Q: What does GGA-PBE give for LiPSe2 [#12]?
A: The cell volume per atom is 21.9 A^3/atom.

Q: What does GW (G₀W₀@LDA) give for SnHfS4 [#164]?
A: The calculated smallest direct gap is 2.544 eV.

Q: What does GGA-PBEsol give for SnZrSr2O6 [#25]?
A: The cell volume per atom is 13.8 A^3/atom.

Q: What does r²SCAN give for Hf2ZrCa3O9 [#123]?
A: The average electron effective mass is 0.53 m_e.

Q: What does PET-OMAD-S (machine-learned potential) give for ZrTi5N6 [C2/m] (+2.4% uniaxial strain along [010])?
A: The strain energy is 5.675 meV atom⁻¹ and the uniaxial normal stress (compression negative) is 7.705 GPa.

Q: What does r²SCAN give for magnesium titanate [#148] (on the lattice of MgSnO3) (remark: doubtful)?
A: The hole effective mass mh* harmonically averaged over directions is 2.235 m_e.

Q: What does GGA-PBE give for CdBaF2Cl2 [#166] (remark: doubtful)?
A: The hole effective mass mh* harmonically averaged over directions is 8.415 m_e.

Task: estimate the r²SCAN result for KI [Fm-3m].
Answer: isotropic shear modulus μ (Hill approximation) 6.62 GPa, aggregate Young's modulus Y (VRH) 16.89 GPa, C11 30.66 GPa, C12 3.47 GPa and C44 3.90 GPa
Experiment gives it a shear modulus of 6.21 GPa, a Young's modulus of 14 GPa, a C11 of 27.4 GPa (single crystal), a C12 of 4.1 GPa (NaCl structure, 298 K, adiabatic) and a C44 of 3.7 GPa (rocksalt).

Task: estimate the GGA-PBEsol result for NiPt2CoSi4 [#6] (-1% uniaxial strain along [001]).
Answer: cell volume per atom 13.1 A^3/atom

Task: estimate the GGA-PBE result for a 2D sheet of tungsten diselenide.
Answer: mean in-plane stiffness (2D Young's modulus) 116.0 N/m

Task: estimate the GGA-PBEsol result for α-cristobalite silica (at 6 GPa).
Answer: hole effective mass mh* harmonically averaged over directions 1.808 m_e

Task: estimate the DFT-LDA result for CsAu [Pm-3m].
Answer: cell volume per atom 32.8 A^3/atom
Measurements on it find a volume of 38.60 Å³/atom (293 K, diffraction).

Task: estimate the GGA-PBEsol result for Pt8GeSi3 [#6] (on the lattice of Ni8GeSi3).
Answer: DOS within ~0.4 eV of EF 0.275 states/eV per atom

Q: What does GGA-PBE give for VLiCs2O4 [#36] (remark: doubtful)?
A: The average electron effective mass is 4.15 m_e.

Q: What does r2SCAN+rVV10 give for GeSi2O6 [C222] (-1% biaxial strain in the (001) plane)?
A: The calculated energy gap is 5.32 eV.

Task: estimate the GW (G₀W₀@PBE) result for MoWS2Se2 [#187] (-1.2% biaxial strain in the (0001) plane).
Answer: calculated smallest direct gap 1.652 eV
Experiment gives MoWS2Se2 (alloy, P63/mmc) an optical gap of 1.74 eV (nanostructure, UV-Vis absorbance).